Simulation summary

Compound & Space group & Case & Method & Remark & Result & experimental value \\
\hline
monoclinic AgLaPdPtAl2 & P2/m, no. 10 & superlattice with a 1 + 1 repeat & SevenNet-l3i5 (machine-learned potential) & - & formation energy -0.81 eV atom⁻¹ & - \\
orthorhombic intermetallic TaNbPt & Fmmm, no. 69 & - & SevenNet-0 (machine-learned potential) & - & mean atomic volume 17.6 A^3/atom & - \\
TaTi & P-3m1 & 4 + 4 superlattice & DFT (PBEsol) & - & DOS within ~0.4 eV of EF 1.349 states/eV per atom & - \\
rhombohedral intermetallic BaSrNi6 & R-3m, no. 166 & superlattice with a 1 + 1 repeat & MS-PBEl & doubtful & DOS within ~0.4 eV of EF 1.151 states/eV per atom & - \\
orthorhombic TaNb2SiGe & Pmc21, no. 26 & superlattice with a 4 + 4 repeat & DFT (PBEsol) & - & formation energy -0.59 eV atom⁻¹ & - \\
tetragonal USbTe & P4/nmm, no. 129 & - & PBEsol+SOC & - & theoretical energy band gap 0.00 eV & band gap 0 eV (a metal, no gap) \\
orthorhombic Sr2Y2CuAgSeSTe4 & Amm2, no. 38 & superlattice with a 1 + 1 repeat & DFT (r2SCAN) & - & average electron effective mass 0.50 m0 & - \\
scheelite-type SrMoO4 & - & - & DFT (r2SCAN) & - & directional harmonic mean hole mass ⟨1/mh*⟩⁻¹ 2.533 m0 & - \\
orthorhombic CaCe3Se4 (calcium cerium selenide) & Cmmm, no. 65 & - & PBEsol+SOC & - & net magnetic moment μ 0.34 μ_B/atom & - \\
trigonal Rb2Sn2AsBi & P3m1, no. 156 & - & DFT (r2SCAN) & - & mean atomic volume 37.5 A^3/atom & - \\
tetragonal intermetallic MgY3Al2 & P4/mmm, no. 123 & - & PET-OMat-S (machine-learned potential) & - & formation energy -0.33 eV atom⁻¹ & - \\
tetragonal ScN (scandium nitride) & P42/mnm, no. 136 & - & DFT (r2SCAN) & - & strong-absorption onset (α = 10 μm⁻¹) 3.516 eV; R at 589 nm 19.92 %; RI at 589 nm 2.612; extinction coefficient κ (λ = 589 nm) 0.000; RI at 193 nm 2.385; extinction coefficient κ (λ = 193 nm) 1.848 & ScN (Fm-3m): refractive index 2.46 \\
CaIrO3-type MgGeO3 & - & - & hybrid DFT (HSE06) & - & median optical transition energy 12.88 eV & - \\
tetragonal intermetallic TiNb2Cd & P42/mmc, no. 131 & - & SevenNet-l3i5 (machine-learned potential) & - & mean atomic volume 18.6 A^3/atom & - \\
CoAgCu4 & Amm2 & 1 + 1 superlattice & PBEsol+SOC & - & net magnetic moment μ 0.24 μ_B/atom & - \\
Cu4Ge2Se3S3 & Pmm2 & 2 + 2 superlattice & DFT (r2SCAN) & - & mean separation ⟨d⟩ between selenium and its 4 closest neighbors 2.406 angstrom & - \\
orthorhombic HfO2 (hafnium oxide) & Pmn21, no. 31 & - & HLE17 & doubtful & average electron effective mass 1.37 m0 & - \\
rhombohedral NbMoS4 (niobium molybdenum sulfide) & R-3m, no. 166 & superlattice with a 1 + 1 repeat & r2SCAN-L & - & DOS within ~0.4 eV of EF 0.500 states/eV per atom & - \\
tetragonal Mg4SSe3 & I-42m, no. 121 & - & DFT (PBEsol) & - & average electron effective mass 0.20 m0 & - \\
orthorhombic SiSe2 & Ibam, no. 72 & - & QSGW & - & theoretical energy band gap 4.01 eV & SiSe2 (phase not stated): band gap 2.4 eV \\
tetragonal AgScS2 (silver scandium sulfide) & I-42d, no. 122 & - & DFT (r2SCAN) & - & formation energy -1.30 eV atom⁻¹ & - \\
orthorhombic intermetallic Co2Cu3Pd3 & Pmmm, no. 47 & superlattice with a 1 + 1 repeat & MACE-MPA-0 (machine-learned potential) & - & mean atomic volume 13.2 A^3/atom & - \\
orthorhombic intermetallic CoNiCuSn & Amm2, no. 38 & superlattice with a 1 + 1 repeat & SOGGA & doubtful: it includes the strain energy of another functional's geometry & formation energy -0.09 eV atom⁻¹ & - \\
rhombohedral intermetallic CoPdMnNi & R-3m, no. 166 & superlattice with a 2 + 2 repeat & SevenNet-l3i5 (machine-learned potential) & - & stiffness matrix element C11 380.9 GPa; stiffness matrix element C12 254.8 GPa; stiffness matrix element C13 198.5 GPa; stiffness matrix element C33 550.3 GPa; stiffness matrix element C44 -1.17 GPa & - \\